Tl6SBr4 (P4/mnc, tetragonal), cadmium-for-thallium substitution (site 1 of 2), substituted fraction x = 1/24
functional: HSE
computed maximum bandgap in the neighbourhood of the Fermi energy: 0.943 eV
computed HOMO-LUMO gap: 0.855 eV
net spin magnetization integrated over the cell: 1 Bohr magnetons
maximum atom-resolved spin moment: 0.261 Bohr magnetons

Zr-Pt-Ga-Bi compound Zr2Pt2GaBi (I-42d, tetragonal)
functional: GGA-PBEsol
computed maximum bandgap in the neighbourhood of the Fermi energy: 0.970 eV
computed HOMO-LUMO gap: 0.970 eV

scheelite-type MoCaO4 (I4_1/a, tetragonal), arsenic-for-oxygen substitution, substituted fraction x = 1/16
functional: HSE
computed maximum bandgap in the neighbourhood of the Fermi energy: 1.356 eV
computed HOMO-LUMO gap: 1.356 eV
net spin magnetization integrated over the cell: 1 Bohr magnetons
maximum atom-resolved spin moment: 0.355 Bohr magnetons
expt.: undoped MoCaO4 (I41/a): band gap 3.87 eV (powder, optical band gap)

2H delafossite AlCuO2, tantalum-for-copper substitution, x_Ta = 12.5%
functional: r2SCAN0
computed maximum bandgap in the neighbourhood of the Fermi energy: 0.950 eV
computed HOMO-LUMO gap: 0.950 eV
net spin magnetization integrated over the cell: 1.997 Bohr magnetons
maximum atom-resolved spin moment: 1.128 Bohr magnetons

mercury zinc telluride HgZn3Te4 (Pm, monoclinic)
functional: r2SCAN-L
computed maximum bandgap in the neighbourhood of the Fermi energy: 0.874 eV
computed HOMO-LUMO gap: 0.874 eV

sodium silver sulfide NaAg3S2 (Fd-3m, cubic), neutral vacancy on the silver sublattice, 24 atoms/cell
functional: HSE
remark: doubtful: a missing or small moment may come from starting with too little spin, or none
computed maximum bandgap in the neighbourhood of the Fermi energy: 1.846 eV
computed HOMO-LUMO gap: 0.000 eV

stannite InZn2CuS4, mercury-for-zinc substitution, substituted fraction x = 1/8
functional: r2SCAN+D3(BJ)-ATM+SOC
computed maximum bandgap in the neighbourhood of the Fermi energy: 1.027 eV
computed HOMO-LUMO gap: 1.027 eV

Rb4SSe (P4/mmm, tetragonal), neutral sulfur on the selenium site, 48 atoms/cell
functional: HSE
computed maximum bandgap in the neighbourhood of the Fermi energy: 2.763 eV
computed HOMO-LUMO gap: 2.763 eV

RbHS (P2_1/m, monoclinic)
functional: B1WC
computed maximum bandgap in the neighbourhood of the Fermi energy: 4.277 eV
computed HOMO-LUMO gap: 4.277 eV

scandium indium gallium nitride ScIn6GaN8 (Pm, monoclinic)
functional: LDA
computed maximum bandgap in the neighbourhood of the Fermi energy: 0.334 eV
computed HOMO-LUMO gap: 0.334 eV

Al6P5As (C222, orthorhombic)
functional: HSEsol
computed maximum bandgap in the neighbourhood of the Fermi energy: 2.033 eV
computed HOMO-LUMO gap: 2.033 eV

magnesium zinc oxide MgZn4O5 (Immm, orthorhombic)
functional: evGW0@r2SCAN
computed maximum bandgap in the neighbourhood of the Fermi energy: 3.602 eV
computed HOMO-LUMO gap: 3.602 eV
expt.: Zn0.8Mg0.2O (alloy, wurtzite, P63mc): optical gap 3.75 eV (film, 300 K, nominal composition, Mg fraction 0.1725 by EDX, Tauc plot of absorption)

potassium indium bismuth bromide K2InBiBr6 (R3, rhombohedral)
functional: evGW0@PBEsol
computed maximum bandgap in the neighbourhood of the Fermi energy: 3.216 eV
computed HOMO-LUMO gap: 3.216 eV

orthorhombic HfSrO3 (Pnma, orthorhombic), calcium-for-hafnium substitution, substituted fraction x = 1/8
functional: r²SCAN
computed maximum bandgap in the neighbourhood of the Fermi energy: 4.614 eV
computed HOMO-LUMO gap: 0.000 eV
expt.: HfSrO3 (Pnma): band gap 6.1 eV (film, spectroscopic ellipsometry)

Ag2SiS3 (P2_1/c, monoclinic), antimony-for-sulfur substitution (site 3 of 3), substituted fraction x = 1/12
functional: HSE
computed maximum bandgap in the neighbourhood of the Fermi energy: 1.154 eV
computed HOMO-LUMO gap: 0.804 eV
net spin magnetization integrated over the cell: 1 Bohr magnetons
maximum atom-resolved spin moment: 0.230 Bohr magnetons

cadmium mercury zinc selenide CdHgZn2Se4 (Pmm2, orthorhombic), neutral vacancy on the cadmium sublattice, 32 atoms/cell
functional: r²SCAN
computed maximum bandgap in the neighbourhood of the Fermi energy: 0.968 eV
computed HOMO-LUMO gap: 0.000 eV

Mg2V2O7 (C2/m), F substituting for O (4-fold site), 1 in 21
functional: r²SCAN
remark: doubtful
computed maximum bandgap in the neighbourhood of the Fermi energy: 2.282 eV

Zn7MgS4Se4 (P1, triclinic), mercury-for-zinc substitution (site 2 of 7), substituted fraction x = 1/14
functional: evGW0@r2SCAN
computed maximum bandgap in the neighbourhood of the Fermi energy: 2.679 eV
computed HOMO-LUMO gap: 2.679 eV

Sn3TiS4Se4 (Pm, monoclinic), neutral native sulfur interstitial, 24 atoms/cell
functional: HISS
computed maximum bandgap in the neighbourhood of the Fermi energy: 0.838 eV
computed HOMO-LUMO gap: 0.838 eV

2H-BaNiO3 (P63/mmc), Cd substituting for Ni, 1 in 6
functional: GGA-PBEsol
remark: doubtful: the moment doesn't fit the electron count, so bands are partly filled on this k-mesh
computed maximum bandgap in the neighbourhood of the Fermi energy: 1.120 eV
computed HOMO-LUMO gap: 0.000 eV

GdTlS2 (R-3m)
functional: AM05+U+SOC
computed maximum bandgap in the neighbourhood of the Fermi energy: 1.209 eV
computed HOMO-LUMO gap: 1.209 eV

HgTl2SiSe4 (I-42m, tetragonal), neutral vacancy on the silicon sublattice, 32 atoms/cell
functional: SOGGA
computed maximum bandgap in the neighbourhood of the Fermi energy: 0.275 eV
computed HOMO-LUMO gap: 0.275 eV

Mg5ZnO6 (P-3m1), neutral O vacancy (site 3 of 3), 48-atom cell
functional: r²SCAN
computed maximum bandgap in the neighbourhood of the Fermi energy: 2.522 eV
computed HOMO-LUMO gap: 2.522 eV

yttrium bismuth oxide YBiO3 (R3c, rhombohedral), bromine-for-oxygen substitution, x_Br = 8.33%
functional: HSE
computed maximum bandgap in the neighbourhood of the Fermi energy: 1.907 eV
computed HOMO-LUMO gap: 1.208 eV
net spin magnetization integrated over the cell: 1 Bohr magnetons
maximum atom-resolved spin moment: 0.412 Bohr magnetons
expt.: YBiO3 (defective fluorite-type cubic, Fm-3m): smallest direct gap 3.6 eV (film, spectroscopic ellipsometry and optical transmission)